crystal; symmetry; method; remark; result; experiment
LaRhAl4Si2; No. 123; the RPA on formation and cohesion (on r2SCAN's orbitals); -; formation energy E_f at the RPA level -0.63 eV per atom; -
IrGe; No. 62; the RPA on formation and cohesion (on r2SCAN's orbitals); -; "formation energy E_f at the RPA level -0.32 eV per atom; cohesive energy E_coh from ACFDT-RPA 5.87 eV per atom"; formation enthalpy = -66.2 kJ/mol, or -0.343 eV per atom (by direct synthesis calorimetry)
β-SnS; Cmcm; the RPA on formation and cohesion (on r2SCAN's orbitals); from white Sn; formation energy E_f at the RPA level -0.53 eV per atom; SnS (Pnma): formation enthalpy = -100 kJ/mol (298 K)
Ir(NO2)3; No. 148; the RPA on formation and cohesion (on r2SCAN's orbitals); -; "formation energy E_f at the RPA level -0.18 eV per atom; cohesive energy E_coh from ACFDT-RPA 3.81 eV per atom"; -